Computed values

Formula	Space group	observed	Method	Result
Co5NiTe8	F-43m, cubic	-	r²SCAN	site moments (Ni) -0.15 μB
chromium heminitride	P2/c, monoclinic	-	r²SCAN	elastic constant (C46) -29.5 GPa
Pd2YLaAs2	P-3m1, trigonal	-	r²SCAN	resistivity times mean free path along worst axis 79.0 ×10⁻¹⁶ Ω m²
CdCr2SnO6	R3	-	r2SCAN+U	net moment 0.00 μB/atom
Sr3InGa3	C2/m	-	r²SCAN	elastic constant (C11) 54.7 GPa; elastic constant (C12) 30.5 GPa; elastic constant (C13) 22.0 GPa; elastic constant (C22) 63.6 GPa; elastic constant (C23) 16.6 GPa; elastic constant (C33) 73.5 GPa
PuLi2K2S4	C2/m, monoclinic	-	r2SCAN shifted to the HSE06 gap	refractive index at 589 nm (nearly perpendicular to the ab plane) 2.17; refractive index at 589 nm (at 21° from b) 2.44; refractive index at 589 nm (at 23° from a) 2.69
C14H13N5O5S	P-1, triclinic	-	r2SCAN with spin–orbit coupling	valence spin splitting 0.00 meV; valence spin splitting coefficient α 0.00 eV Å; conduction spin splitting 0.00 meV; conduction spin splitting coefficient α 0.00 eV Å
Ti2CrSe6	C2/m, monoclinic	-	r2SCAN+rVV10	net moment 0.29 μB/atom
La8RuZn2	C2/m	-	r²SCAN	quadrupole coupling size (Zn) 7.45 MHz; highest NQR line (Zn) 2.14 MHz
Bi2PbCaO6	R3, rhombohedral	-	r²SCAN	energy of formation -1.59 eV/atom
orthorhombic perovskite strontium tin oxide	Pnma, orthorhombic	field gradient asymmetry 0.73 (for Sr, by nuclear magnetic resonance), quadrupole coupling 31.6 MHz (for Sr, for ⁸⁷Sr, by nuclear magnetic resonance)	r²SCAN	field gradient Vzz (Sr) -4.73 ×10²¹ V/m²; field gradient's asymmetry (Sr) 0.67; quadrupole coupling size (Sr) 34.9 MHz; highest NQR line (Sr) 5.60 MHz; field gradient Vzz (Sn) 0.74 ×10²¹ V/m²; field gradient's asymmetry (Sn) 0.07
AlZn2BaSi	Imm2, orthorhombic	-	r²SCAN	energy of formation -0.32 eV/atom